Computed values

1. CaF2 (Fm-3m, #225), uniaxially strained by +1.5% along [110]: LDA (remark: doubtful: it includes the strain energy of another functional's geometry) energy relative to the unstrained cell 3.776 meV/atom
2. CdHgZnS3 (P3m1), +2% biaxial strain in the (0001) plane: PET-MAD-S 1.6 (machine-learned potential) (remark: without LO-TO splitting) highest zone-center phonon 316 cm⁻¹
3. In3PAs2 (C2, #5), C2-ordered, unlike-pair fraction 56%: PET-OMAD-S+D3(BJ) (machine-learned potential) volume 26.4 Å³ per atom
4. TaTiMo2Se8, sheet: PBE work function 5.45 eV
5. ZnPbSSe (P4/mmm, #123): MACE-MPA-0 (machine-learned potential) shear modulus (Hill average) 25.46 GPa, Young's modulus (Hill average) 66.46 GPa, elastic constant C11 103.6 GPa, elastic constant C12 53.92 GPa, elastic constant C13 29.16 GPa, elastic constant C33 87.33 GPa
6. Ta2YLuO8 (C2, #5), lattice parameters set to LaYTa2O8 values: revPBE calculated smallest direct gap 4.207 eV
7. MoCrTi4N6 (C2/m, #12), uniaxially strained by +3.6% along [100]: PBEsol volume 9.4 Å³ per atom
8. NiMnCaP2 (I-4m2, #119): PBEsol density of states within about 0.2 eV of the Fermi level 0.584 states/eV per atom
9. Sr2RuSnO6 (I4/m), -0.8% uniaxial strain along [001]: PBEsol density of states within about 0.2 eV of the Fermi level 0.427 states/eV per atom, spin polarisation near the Fermi level -99.12 %, largest spin moment on one atom 1.355 μB
10. Ag (R-3m, #166): r2SCAN volume 17.3 Å³ per atom; vs experiment: Ag (Fm-3m): volume = 17.05 Å³/atom (293 K, diffraction)
11. ordered Sn0.25Si0.75O2 (P-4m2, #115): PBEsol+D3(BJ) (remark: doubtful: it includes the strain energy of another functional's geometry) formation energy -2.32 eV per atom
12. SnIn2Au2Sb (P-4m2, #115): PBE density of states within about 0.2 eV of the Fermi level 0.391 states/eV per atom
13. defect chalcopyrite Ga2HgSe4 (I-4, #82), ε_biax = -3% in the (110) plane, all other strains zero: GLLB-SC calculated band gap 1.80 eV; vs experiment: unstrained Ga2HgSe4 (defect chalcopyrite, I-4): band gap = 1.95 eV (298 K)
14. CuAgS (Cmcm, #63): PBEsol+D3 (remark: doubtful: it relaxed to a cell whose proportions differ from the given one's by over 8%) formation energy -0.18 eV per atom
15. Pb2ScAu (Fm-3m, #225): LDA (remark: without LO-TO splitting) highest zone-center phonon 139 cm⁻¹
16. ZnCdMgO3 (P3m1, #156), +4.5% uniaxial deformation along [0001], cell otherwise fixed: PBE+D3 lowest optical phonon at the zone centre (negative if imaginary) 60.59 cm⁻¹